Computed values

LaCo12B6 in R-3m by HSE06 hybrid DFT → net magnetic moment μ 0.99 μB per atom [expt.: saturation moment per atom 0.285 μB (4 K, at 2 T)]
C6H4ClNO2 in P1, triclinic, at 4 GPa by DD-r²SCANH → calculated electronic band gap 4.99 eV
YGa in Cmcm, orthorhombic by HSE06 hybrid DFT → atomic volume 24.1 Å³ per atom [expt.: volume 23.79 Å³/atom (diffraction)]
Au2CuAgIn4Te8 in Amm2 by r2SCAN meta-GGA → cell parameter a 9.025 Å, b-axis lattice constant 9.040 Å, unit-cell edge length c 12.83 Å, D_calc 6.491 g/cc, avg. NN distance r_NN 2.717 Å, shortest Ag nearest-neighbour distance 2.758 Å